Simulation summary

AM05 predicts that tetragonal Zr₂FeZn (P4/mmm, no. 123) has a power reflection coefficient at 589 nm of 56.35 %, a refractive index at 589 nm of 3.502, an imaginary part of the refractive index at 589 nm of 3.438, a refractive index at 193 nm of 1.182 and an imaginary part of the refractive index at 193 nm of 2.267. DFT-HSE06 predicts that monoclinic BaSrO₄ (C2/m, no. 12) (1 + 1 superlattice) (remark: doubtful: the cells may differ in a second way, such as a distortion that only some of them made, so their differences needn't come from the stated change) has a theoretical bandgap of 4.08 eV. DFT (LDA) predicts that Mo2RuPtSi2 (Pmc21) (1 + 1 superlattice) (remark: doubtful: it includes the strain energy of another functional's geometry) has an E_form of -0.49 eV/atom. In the lab, VRu (Pm-3m) shows a = 3.003 Å (polycrystal, X-ray diffraction). DFT-PBEsol predicts that B2 VRu (Pm3̄m, no. 221) has an a-axis length of 2.971 Å, a crystal density of 9.627 g/cm^3, an average distance from each atom to its closest neighbor of 2.573 Å and a mean separation ⟨d⟩ between ruthenium and its 8 closest neighbors of 2.573 Å. DFT-r2SCAN predicts that tetragonal Pt₂B (P4/mmm, no. 123) has a density of states N(E) averaged over approximately EF ± 0.4 eV of 0.267 states/eV per atom. GLLB-SC predicts that rhombohedral CdZn₅Se₃S₃ (R3, no. 146) (2 + 2 superlattice) has a CBM effective mass of 0.15 m_e. DFT-r2SCAN gives hexagonal ZrTiTe₂ (P6̄m2, no. 187) (4 + 4 superlattice) a theoretical bandgap of 0.00 eV. SevenNet-0 (machine-learned potential) predicts that monoclinic Ba₂SbSnAs (P2₁/m, no. 11) has a cell volume per atom of 40.2 A^3/atom. MACE-MPA-0 (machine-learned potential) gives rhombohedral V₄Cr (R3̄m, no. 166) an E_form of -0.05 eV/atom. rev-vdW-DF2 predicts that trigonal Pt₂TeSeS₂ (P3m1, no. 156) (1 + 1 superlattice) has a density of states N(E) averaged over approximately EF ± 0.4 eV of 0.293 states/eV per atom. DFT-HSE06 predicts that tetragonal Hf₄ZnSn (P4/nmm, no. 129) (2 + 2 superlattice) has a cell volume per atom of 21.2 A^3/atom. DFT-HSE06 predicts that tetragonal Zn₂VSe₄ (I4̄, no. 82) has a magnetization M of 0.14 Bohr magnetons per atom. DFT-HSE06 gives monoclinic BeCu₂SiSe₂S₂ (Pm, no. 6) (2 + 2 superlattice) (remark: doubtful: the cells may differ in a second way, such as a distortion that only some of them made, so their differences needn't come from the stated change) a theoretical bandgap of 0.68 eV. DFT-PBEsol gives CoNiCuSn (Amm2) (1 + 1 superlattice) a crystal density of 9.791 g/cm^3, an average distance from each atom to its closest neighbor of 2.520 Å, an a-axis length of 4.212 Å, a lattice parameter b of 5.215 Å, a c of 9.262 Å and a mean separation ⟨d⟩ between nickel and its 12 closest neighbors of 2.614 Å. DFT-r2SCAN predicts that hexagonal HfZrB₄ (P6/mmm, no. 191) (1 + 1 superlattice) has a crystal density of 8.591 g/cm^3, an average distance from each atom to its closest neighbor of 2.056 Å, an a-axis length of 3.151 Å, a c of 7.033 Å, a mean separation ⟨d⟩ between hafnium and its 12 closest neighbors of 2.511 Å and a mean separation ⟨d⟩ between zirconium and its 12 closest neighbors of 2.550 Å. PET-OMat-S (machine-learned potential) gives monoclinic Ir₃NiAu (P2/c, no. 13) (2 + 2 superlattice) a cell volume per atom of 14.5 A^3/atom.